At the r2SCAN meta-GGA level, MgY2Te4 [P-6m2] shows a mean electron effective mass of 0.97 m_e. According to DFT (PBEsol), F4 Mn1 Ni1 [Cmmm] (remark: doubtful) has a mean electron effective mass of 2.40 m_e. According to DFT-LDA, O5 Ta1 V1 [P21/m] has a hole mass (harmonic mean over directions) of 2.515 m_e. At the PET-MAD-S 1.6 (machine-learned potential) level, fluorite CdF2 [Fm-3m] (at 3 GPa) shows a volume of 12.7 Å³/atom. Experiment gives CdF2 (Fm-3m) at ambient pressure a volume of 13.03 Å³/atom (diffraction).